Computed values

Crystal, Space group, System, experiment, Theory, Remark, Result
bismuth indate, Cm, -, -, AFQMC, -, E_coh 4.193 eV/atom
CdHg4Te5, I-4m2, -, "CdHg4Te5 (alloy, F-43m): band gap = 0.15 eV (295 K, standard empirical value)", DFT (LDA), -, computed band gap 0.00 eV
SnPbSi2O8, P2/m, -, -, DFT-r2SCAN, -, elastic-constant Debye temperature TD 629.2 K
Bi2H2ClI3, P3m1, -, -, rVV10, -, CBM effective mass 0.33 m_e
Zn3CdS4, R3m, -, "Cd0.25Zn0.75S (alloy, P63mc): band gap = 3.2 eV (film, optical absorption)", DD-r2SCANH, -, computed band gap 3.25 eV
Sc2GaSi2, P4/mbm, -, -, HISS, -, average DOS within approximately ±0.2 eV of the Fermi level 0.245 states/eV per atom
Ni2Nb, Immm, -, -, vdW-DF-C09, -, volume per atom 12.7 A^3/atom
AlIn4P4Sb, Imm2, under uniaxial strain of +0.75% in the [010] direction, -, DFT-HSE06, -, longest P–neighbour distance in the first coordination sphere 2.575 Å; strain averaged over the two transverse directions -0.207 %
AgZr2Si, P4/mmm, -, -, DFT (LDA), -, formation energy from the elements -0.41 eV/atom
Al2ScN3, Imm2, -, -, DFT-PBEsol, without LO-TO splitting, maximum zone-center phonon frequency (no LO-TO splitting) 677 cm-1
GaAgHf, P-6m2, -, -, DFT-PBEsol, -, volume per atom 17.4 A^3/atom
GaCoOsHf, F-43m, in the unit cell of HfFeCoGa, -, mBEEF, -, magnetic moment per atom 0.00 μB/atom